Simulation summary

cubic NbNi₄Sn (space group F4̄3m) by WC (remark: doubtful: the smearing may have much effect on the result) → density of states within about 0.2 eV of the Fermi level 1.040 states/eV per atom, largest spin moment on one atom 0.000 μB
Si3CGe2 (space group Imm2), +2% uniaxial strain along [010], other dimensions held by PW91 → density of states within about 0.2 eV of the Fermi level 0.087 states/eV per atom
TiCuW2 (space group R3m) by LDA → density of states within about 0.2 eV of the Fermi level 1.061 states/eV per atom
tetragonal GeInSbSe₄ (space group I4̄m2) by RPBE → density of states within about 0.2 eV of the Fermi level 0.206 states/eV per atom
tetragonal Ti₆InAlC₂ (space group P4/mmm) by PBE → density of states within about 0.2 eV of the Fermi level 0.619 states/eV per atom
hexagonal La₂In (space group P6₃/mmc) by PBEsol → density of states within about 0.2 eV of the Fermi level 1.486 states/eV per atom
orthorhombic CdZrNi₂In (space group Cmmm), -1% uniaxial strain along [001] by PBEsol → density of states within about 0.2 eV of the Fermi level 0.588 states/eV per atom
tetragonal BaRhAgAs₂ (space group I4̄m2), -1.5% biaxial strain in the (001) plane by PBEsol → density of states within about 0.2 eV of the Fermi level 0.758 states/eV per atom, energy relative to the unstrained cell 1.957 meV/atom, mean in-plane stress, positive in tension -0.632 GPa
Ta₂Nb₂OSe₇, atomically thin sheet by PBE → density of states within about 0.2 eV of the Fermi level 0.449 states/eV per atom
LaTiSO6 (space group P312) by PBE → density of states within about 0.2 eV of the Fermi level 0.439 states/eV per atom
cubic NiSn (space group Pm3̄m) by PBEsol → density of states within about 0.2 eV of the Fermi level 0.554 states/eV per atom, mean Fermi velocity 6.024 10⁵ m/s, elastic constant C11 149.1 GPa, elastic constant C12 110.7 GPa, elastic constant C44 -0.46 GPa
OsSi (space group Pm-3m), +1.5% shear strain between [110] and [001] by PBEsol (remark: doubtful) → density of states within about 0.2 eV of the Fermi level 0.145 states/eV per atom
PdNiSi2 (space group Pmn21), on the lattice of PdNiGe2 by rSCAN → density of states within about 0.2 eV of the Fermi level 0.260 states/eV per atom
cubic scandium nitride (space group Fm3̄m), +2% uniaxial strain along [111] by PBE → density of states within about 0.2 eV of the Fermi level 0.026 states/eV per atom
Pt2PdNiGe4 (space group Pm), at 4.5 GPa by optB88-vdW → density of states within about 0.2 eV of the Fermi level 0.300 states/eV per atom
trigonal HfTa₂C₂Si (space group P3̄m1), at 5 GPa by PBE → density of states within about 0.2 eV of the Fermi level 0.576 states/eV per atom
orthorhombic Mn₃FePd₃Ni (space group Imm2), +3% uniaxial strain along [100] by r2SCAN (remark: not the ground state) → density of states within about 0.2 eV of the Fermi level 0.512 states/eV per atom, spin polarisation near the Fermi level -49.05 %, largest spin moment on one atom 3.974 μB
tetragonal Li₂NbSe₂ (space group P4̄m2) by r2SCAN → density of states within about 0.2 eV of the Fermi level 0.685 states/eV per atom
trigonal MoSiC₂ (space group P3m1), +1.5% biaxial strain in the (0001) plane by revTPSS → density of states within about 0.2 eV of the Fermi level 0.420 states/eV per atom
δ′-niobium nitride by LDA → density of states within about 0.2 eV of the Fermi level 0.203 states/eV per atom, mean Fermi velocity 4.768 10⁵ m/s, shear modulus (Hill average) 219.2 GPa, Young's modulus (Hill average) 546.2 GPa, elastic constant C11 641.2 GPa, elastic constant C12 237.1 GPa [expt.: NbN (hexagonal epsilon, P63/mmc): shear modulus = 201 GPa (ceramic, 300 K, ultrasonic measurements); NbN (ε, hexagonal, P63/mmc): Young's modulus = 480 GPa]
orthorhombic PtNiGe₂ (space group Pmc2₁), -2.4% biaxial strain in the (001) plane, other dimensions held by LAK → density of states within about 0.2 eV of the Fermi level 0.243 states/eV per atom
orthorhombic CoAuSn₈ (space group C222), on the lattice of PdAuSn8 by PBEsol → density of states within about 0.2 eV of the Fermi level 0.402 states/eV per atom
TaW (space group Cmmm) by revPBE → density of states within about 0.2 eV of the Fermi level 0.760 states/eV per atom, mean Fermi velocity 6.304 10⁵ m/s
orthorhombic HfZr₂Nb₂C₂N₃ (space group Imm2), +1.6% uniaxial strain along [100] by PBEsol → density of states within about 0.2 eV of the Fermi level 0.321 states/eV per atom, energy relative to the unstrained cell 3.711 meV/atom, uniaxial stress, positive in tension 6.666 GPa
orthorhombic TaTi₃Si₄ (space group Pmmm) by PBEsol → density of states within about 0.2 eV of the Fermi level 0.594 states/eV per atom
tetragonal Ni₄AgAuSn₂ (space group P4/mmm) by PBEsol → density of states within about 0.2 eV of the Fermi level 0.561 states/eV per atom
cubic Na₃SbTe₄ (space group Pm3̄m) by PBEsol (remark: doubtful) → density of states within about 0.2 eV of the Fermi level 0.786 states/eV per atom
tetragonal Li₂FeNiO₄ (space group I4̄m2) by vdW-DF-cx → density of states within about 0.2 eV of the Fermi level 0.613 states/eV per atom, spin polarisation near the Fermi level -49.29 %, largest spin moment on one atom 2.758 μB
Ta6GaPb (space group Pm-3) by WC → density of states within about 0.2 eV of the Fermi level 1.357 states/eV per atom
orthorhombic B₂Al₂N₃P (space group Pmm2) by rev-vdW-DF2 → density of states within about 0.2 eV of the Fermi level 0.177 states/eV per atom
monoclinic Al₄Se₃Te₃ (space group P2/m) by LDA → density of states within about 0.2 eV of the Fermi level 0.176 states/eV per atom
orthorhombic Ni₂AlAs (space group Pmn2₁) by RPBE → density of states within about 0.2 eV of the Fermi level 0.315 states/eV per atom